First-principles data

Task: estimate the r²SCAN+U result for Mn2 Na3 O12 Sb3 (P2).
Answer: volume 13.6 Å³/atom

Q: What does r2SCAN give for H4 Mg1 P2 (I-4m2)?
A: The volume is 20.1 Å³/atom.

Q: What does r²SCAN+U give for Fe1 O4 Si1 Zn1 (Imma)?
A: The volume is 9.8 Å³/atom.

Q: What does r2SCAN give for C1 Cs3 N1 O1 (R3c)?
A: The volume is 30.9 Å³/atom.

Q: What does r²SCAN+U give for Ca2HfMoO6 (calcium hafnium molybdenum oxide) (P2_1/c)?
A: The volume is 12.3 Å³/atom.

Q: What does r2SCAN give for Cs2RbSrBr5 (cesium rubidium strontium bromide) (P2_1/m)?
A: The volume is 41.2 Å³/atom.

Q: What does PBE give for BaF2 (barium fluoride) (I4/mmm)?
A: The volume is 17.4 Å³/atom.
Measurements on BaF2 (Fm-3m) find a volume of 19.86 Å³/atom (diffraction).

Q: What does r2SCAN give for TcCo3 (P63/mmc)?
A: The volume is 11.3 Å³/atom.